formula  symmetry  case  theory  remark  result  measured
Cu2O  Pn-3m  (001) plane strained biaxially by -1.5%  PBEsol  without LO-TO splitting  maximum zone-center phonon frequency (no LO-TO splitting) 669 cm⁻¹  unstrained Cu2O (Pn-3m): highest zone-centre phonon 79 meV (Γ4- (Γ15-) mode)
InGaN2  P-4m2  -  PBEsol  -  lowest optical phonon frequency at Γ (imaginary shown as negative) 145.7 cm⁻¹  -
V2C  P-3m1  -  PBEsol  without LO-TO splitting  maximum zone-center phonon frequency (no LO-TO splitting) 704 cm⁻¹  -
In2PSb  R3m  -  LAK  -  computed E_gap 0.00 eV  -
Hf2Ge  I4/mcm  (001) plane strained biaxially by +1.5%  r²SCAN  -  computed E_gap 0.00 eV  unstrained Hf2Ge (I4/mcm): band gap 0 eV (metallic, no gap)
TiSiC2  P-4m2  -  PBEsol  -  electron effective mass m* 0.50 m_e  -
MgGeN2  R-3m  -  PW91  -  electron effective mass m* 0.40 m_e  -
TaB  Cmcm  -  PET-MAD-S 1.6 (machine-learned potential)  -  average volume per atom 11.2 Å³/atom  volume 11.21 Å³/atom (diffraction)
BAl2As2Sb  I-4m2  -  PBEsol  doubtful: the gap is so narrow that the bands may be crossed or inverted  computed E_gap 0.12 eV  -
Li4BrCl3  Pm-3m  -  PBE0@PBE  -  computed E_gap 8.17 eV  -
epsilon-TiH2  I4/mmm  at 6 GPa  PET-OMAD-S (machine-learned potential)  -  Hill shear modulus 24.48 GPa; E_Hill 70.08 GPa; c11 245.3 GPa; c12 120.0 GPa; c13 161.6 GPa; c33 172.5 GPa  -
GaInSb2  C222  -  PBEsol  -  lowest optical phonon frequency at Γ (imaginary shown as negative) 25.03 cm⁻¹  -
YSeH  P-6m2  +0.8% uniaxial strain along [11-20]  GW (G₀W₀@PBE)  -  computed E_gap 2.35 eV  -
ZnCdTe2  P-4m2  -  HSE06+D3(BJ)  doubtful: it includes the strain energy of another functional's geometry  alloy formation enthalpy from the F-43m parent compounds CdTe and ZnTe 9.341 meV atom⁻¹  -
TiInN2  P4/mmm  -  LDA  -  average volume per atom 10.8 Å³/atom  -
alpha-AlF3  R-3c  -  PBEsol  -  bulk modulus B 41 GPa  bulk modulus 53.06 GPa (powder, 295 K, diamond-anvil X-ray diffraction)